YSc4N5 (R-3m), +0.5% uniaxial strain along [0001] / PBEsol / unit-cell parameter a 3.216 Å / unit-cell parameter c 39.62 Å / ρ_calc 4.756 g/cm3 / average nearest-neighbour interatomic distance 2.269 Å / minimum first-shell coordination distance d_min of Y 2.358 Å / longest center-to-vertex distance in the Y coordination polyhedron 2.358 Å
rock-salt PbTe (Fm-3m), +1.5% uniaxial strain along [001] / PBE / ρ_calc 7.764 g/cm3 / average nearest-neighbour interatomic distance 3.279 Å / minimum first-shell coordination distance d_min of Pb 3.279 Å / longest center-to-vertex distance in the Pb coordination polyhedron 3.331 Å / mean transverse strain ε_trans -0.080 %; vs lab value: unstrained PbTe (Fm-3m): density 8.16 g/cm³ (300 K)
tetragonal MgCu2O4 (I41/amd, #141) / MACE-MPA-0 (machine-learned potential) / formation enthalpy -1.24 eV/atom
KCu4As2 (R-3m) / PBE / cell volume per atom 18.5 Å3/atom
orthorhombic SnMoO5 (Pmn21, #31) / PET-OMat-S (machine-learned potential) / cell volume per atom 14.4 Å3/atom
ZrBr4 (P2/c) / rev-vdW-DF2 (remark: doubtful: the k-points may have missed a band edge, or a crossing of bands) / conduction-band effective mass 2.98 m_0
orthorhombic ordered Hf0.75Zr0.25O2 (Pmm2, #25), +2% uniaxial strain along [010] / optB88-vdW / theoretical bandgap energy 4.43 eV
rhombohedral MnS (R-3m, #166), +1.6% biaxial strain in the (0001) plane, other dimensions held / PBEsol / net magnetic moment μ 0.00 μB per atom
triclinic Li3InAs2Mo2O14 (P-1, #2) / r²SCAN / cell volume per atom 12.0 Å3/atom
Sr2Ti2Sb2OF2 (I4/mmm) / PBE / N(E) within ~0.2 eV of EF 0.398 states/eV per atom
cubic V6GaSi (Pm-3, #200), -3% biaxial strain in the (001) plane / PBE / theoretical bandgap energy 0.00 eV
orthorhombic Ti2CdSi (Imma, #74) / PBEsol / formation enthalpy -0.31 eV/atom
cubic ZrCo2Sn (Fm-3m, #225), on the lattice of TiCo2Sn / PBEsol / net magnetic moment μ 0.47 μB per atom; vs lab value: unstrained ZrCo2Sn (Fm-3m): saturation moment per atom 0.45 μB (polycrystal, SQUID magnetometry)
NbSSe, free-standing 2D crystal, -0.75% uniaxial strain in its plane, at right angles to a shortest lattice vector / RPBE+SOC / N(E) within ~0.2 eV of EF 0.919 states/eV per atom
tetragonal ordered Al0.5In0.5Sb (P-4m2, #115), +1.5% uniaxial strain along [001] / PBE / theoretical bandgap energy 0.65 eV
AlInGa2Zn2O8 (Pm), -1.5% uniaxial strain along [100] / PBEsol / theoretical bandgap energy 1.46 eV